* Al₃LaPt₄ (R3̄m), biaxially strained by +2.25% in the (112̄0) plane, cell otherwise fixed: rev-vdW-DF2 calculated VBM–CBM gap 0.00 eV
* AuLa₂LiO₂Se₂ (P4̄m2), +2.4% isotropic strain within the (001) plane: DFT (r2SCAN) unit-cell parameter a 4.223 angstrom, cell parameter along the c axis 8.860 angstrom, volumetric mass density 7.059 g cm⁻³, average nearest-neighbor distance ⟨dNN⟩ 2.538 angstrom, shortest center-to-vertex distance in the Li coordination polyhedron 2.667 angstrom, distance from Li to its farthest first-shell neighbor 2.986 angstrom
* Ba₂Mg₆N₆Sr (P3̄1m): DFT (r2SCAN) cell volume per atom 15.3 Å³ per atom
* CdI2-type hafnium(IV) sulfide: r2SCAN+D3(BJ) (remark: without LO-TO splitting) highest Γ-point phonon frequency 339 cm^-1 [experimental value: highest zone-centre phonon = 336 cm⁻¹ (single crystal, Raman scattering)]
* InKSe₂ (I4̄m2): DFT-PBEsol minimum optical phonon frequency ω_min at the Γ point (imaginary modes negative) 62.82 cm^-1
* K₂Na₂OSe (P4mm), -1.6% isotropic strain within the (100) plane: DFT (r2SCAN) calculated minimum direct band gap 2.467 eV
* Ba₂CuGe₆Ni (Amm2), pressurized to 2 GPa: DFT (r2SCAN) (remark: without LO-TO splitting) highest Γ-point phonon frequency 218 cm^-1
* double perovskite AlH₆K₂Li, pressurized to 1.5 GPa: DFT (r2SCAN) unit-cell parameter a 7.666 angstrom, volumetric mass density 1.742 g cm⁻³, average nearest-neighbor distance ⟨dNN⟩ 1.985 angstrom, shortest center-to-vertex distance in the K coordination polyhedron 2.715 angstrom, distance from K to its farthest first-shell neighbor 2.715 angstrom, volume change -4.180 % [experimental value: AlH6K2Li (R-3m) at ambient pressure: density = 1.571 g/cm³]
* Al₂Se₄Te (I4/m): DFT (LDA) minimum optical phonon frequency ω_min at the Γ point (imaginary modes negative) 96.41 cm^-1
* Ag₃Al₄Cu (P4/mmm): TM cell volume per atom 15.4 Å³ per atom
* NTi₆ (P3̄1m), +0.5% isotropic strain within the (0001) plane: DFT (LDA) density of states within about 0.2 eV of the Fermi energy 0.938 states/eV per atom
* 2H-WS2 (P63/mmc): optB88-vdW calculated minimum direct band gap 1.726 eV [experimental value: smallest direct gap = 1.97 eV (roughly, as the A exciton's energy, at an unstated temperature, by spectroscopic ellipsometry, on exfoliated multilayer flakes)]